First-principles data

KBa4Bi3O in Fmmm, Y substituting for Ba, 1 in 16 by DFT (PBEsol) → theoretical maximum gap around the Fermi energy 0.527 eV
calcium molybdenum oxide in I4₁/amd, neutral molybdenum monovacancy (V_{Mo}), 48-atom supercell by DFT-LDA → theoretical maximum gap around the Fermi energy 1.859 eV, theoretical E_gap (HOMO-LUMO) 1.859 eV [lab value: undoped CaMoO4 (tetragonal scheelite, I41/a): band gap = 3.79 eV (powder, UV-vis diffuse reflectance)]
Ca2CdO3 in P-3m1, F substituting for O (next to 3 Ca and 3 Cd), 1 in 12 by r2SCAN meta-GGA → theoretical maximum gap around the Fermi energy 2.405 eV, theoretical E_gap (HOMO-LUMO) 0.000 eV
B-type lutetium(III) oxide, sulfur-for-oxygen substitution (S_{O}) (site 2 of 5), 1 out of 18 by PBE0 → theoretical maximum gap around the Fermi energy 5.551 eV, theoretical E_gap (HOMO-LUMO) 5.551 eV [lab value: undoped Lu2O3 (cubic, Ia-3): band gap = 5.8 eV]
SrRuP₂O₈ in C2/m, silicon-for-phosphorus substitution (Si_{P}), 1 out of 6 by HSE06 hybrid DFT (remark: doubtful) → theoretical maximum gap around the Fermi energy 0.841 eV
GaAl₇P₈ in P4̄2m, neutral aluminum monovacancy (V_{Al}) (site 2 of 4), 64-atom supercell by r2SCAN+D4 → theoretical maximum gap around the Fermi energy 1.098 eV, theoretical E_gap (HOMO-LUMO) 0.463 eV
Al₈P₇As in Amm2, mercury-for-aluminum substitution (Hg_{Al}) (site 6 of 6), 1 out of 16 by r2SCAN meta-GGA → theoretical maximum gap around the Fermi energy 1.562 eV, theoretical E_gap (HOMO-LUMO) 0.000 eV
GaB₅P₆ in P1, silicon-for-boron substitution (Si_{B}) (site 3 of 5), 1 out of 10 by HSE06 hybrid DFT → theoretical maximum gap around the Fermi energy 0.260 eV, theoretical E_gap (HOMO-LUMO) 0.000 eV